Computed values

According to r²SCAN, Bi(IO₃)₂Cl [No. 147] has a hole mass in the heaviest direction of 14.53 mₑ, a holes' distance to the next band at their edge of 0.30 eV, an electrons' least distance to the next band, among the states near their edge of 0.00 eV and a holes' least distance to the next band, among the states near their edge of 0.04 eV.

According to GGA-PBE, ordered Ba₀.₅Ca₀.₅Si [No. 59] has a volume of 27.6 Å³/atom.

According to r2SCAN+rVV10, Na₃Sm₂Er₃Cl₁₈ [No. 6] has a density of 4.26 g/cm³ and an energy above competing phases of 49 meV/atom.

According to our DFT code (LDA), the CH₃-functionalized Si(111) surface strained by +1% (remark: counted from the hydrogen-terminated face) has an added surface stress of 0.286 N/m.

At the r²SCAN level, a (112) slab of BaAg₂Ge₂ [No. 139] shows a surface energy of 0.68 J/m2.

At the DFT code (r2SCAN) level, NiO/NiO/NiO/Pd(100) under 2% tensile strain shows a work function of 3.81 eV, an ordering energy of 125 meV, a film's stress of -7.41 N/m and a work of separation of 1.44 J/m².

According to GGA-PBE, a (110) slab of Pb [No. 225] has a surface energy of 0.33 J/m2. As measured, Pb (fcc, Fm-3m) has a mean surface energy of 0.61 J/m² (value for 0 K).

According to our DFT code (PBEsol), Ru: the Ru(0001) surface with 1 F and 2 H added, structure 67cc13 has an energy from the start of -3.62 eV.

According to GGA-PBEsol, Cs₂ZnO₂ [No. 72] has a density of 5.50 g/cm³.

At the r²SCAN level, a (0001) slab of KPt₂Si [No. 164] shows a work function of 0.96 eV.

According to HSE, YBiO₄ [No. 13] has a calculated least direct gap of 2.26 eV.

According to our DFT code (r2SCAN), Si with 10% Ge, doped with 10^15.5 cm⁻³ Ga and 10^16 cm⁻³ Sb, grown at 900 °C with 10^−1 bar of hydrogen, annealed at 300 °C has a log10 of the holes per cm³ of 12.27, a log10 of the solubility per cm³ of 20.24 and a supersaturation of -0.797 eV.

At the r²SCAN level, beta-PrZnPO [R-3m] shows an elongation of the equilibrium shape of 1, a flatness of the equilibrium shape of 1.32, a share of the equilibrium shape on its main form of face of 69 %, a mean surface energy of the equilibrium shape of 0.63 J/m², a formation energy of a 5 nm particle of -1.897 eV per atom and a sphericity of the equilibrium shape of 0.84.

At the r2SCAN+rVV10 level, Ruddlesden–Popper Cs₂PbI₂Cl₂ shows a volume of 42.9 Å³/atom.

According to r²SCAN, HfZr₂ [No. 12] has a formation energy of 0.01 eV/atom.

According to our DFT code (r2SCAN, Freysoldt), three-coordinate oxygen vacancy neighboring strontium in HfO₂ at a relative chemical potential Δμ(O) of −3 eV has a depth of the first electron of 1.34 eV, a correlation energy U of 0.996 eV and a binding energy of 1.87 eV.

At the VASP (PBEsol with hybrid band edges) level, P-doped ZnTe (10^16.9 cm⁻³) grown at 1000 °C with an anion share of 0.3 shows a log10 of the holes per cm³ of 17.27 and a log10 of the compensating charge per cm³ of 14.77.

At the r²SCAN level, CdCl2 [R-3m] shows an electronic permittivity by r2SCAN of 3.28.

According to r2SCAN+rVV10, MgPt [No. 225] has a formation energy of -0.23 eV/atom. In experiments on MgPt (P213), the formation enthalpy is -157 kJ/mol (give or take 0.022, at 298 K, by solution calorimetry).

At the HSE level, LuCuO₂ [No. 166] shows a calculated band gap of 3.89 eV.

At the r²SCAN level, a (110) slab of SrCa₂SnO [No. 123] shows a surface energy of 0.77 J/m2.

According to our DFT code (PBE), the Pt overlayer on Re/Ru(0001) held at 100 Pa and 25 °C has a lowest exchange energy with the second layer of 1.09 eV, a barrier of O + H of 0.64 eV, a barrier of OH + H of 0.43 eV and a log10 of the cleaning time in seconds of -0.62.

At the r²SCAN level, ScFe4Al8 [I4/mmm] shows a density of 4.37 g/cm³, an energy above competing phases of -32 meV/atom, a cohesive energy of 4.33 eV/atom and a states at Fermi level of 0.45 per eV per atom.

According to r2SCAN+rVV10, against HSE06's band edges, H at an interstitial site in vacancy-ordered double perovskite Rb₂TiI₆ has a defect's donor level, below the conduction-band bottom of 0.54 eV, a defect's acceptor level, above the valence-band top of 1.51 eV and a defect's deepest level, from the nearer band edge of 0.54 eV.